SevenNet-l3i5 (machine-learned potential) gives MnNi$_3$ (P4/mmm) (remark: doubtful: it relaxed to a cell whose proportions differ from the given one's by over 8%) an enthalpy of formation of -0.01 eV per atom. Experimentally, Zn3As2 (Pn-3m) at ambient pressure has a volume of 19.61 Å³/atom (diffraction). r²SCAN predicts that Zn$_3$As$_2$ (Pn$\bar{3}$m) (4 GPa) has an atomic volume of 19.1 Å^3/atom. DFT-LDA predicts that MgSnO$_2$ (Imma) has a m$_e$* of 0.28 m0. SCAN predicts that hcp Ag (P63/mmc) (started as hcp) (remark: doubtful) has a mean magnitude of the group velocity on the Fermi surface of 13.63 10⁵ m/s.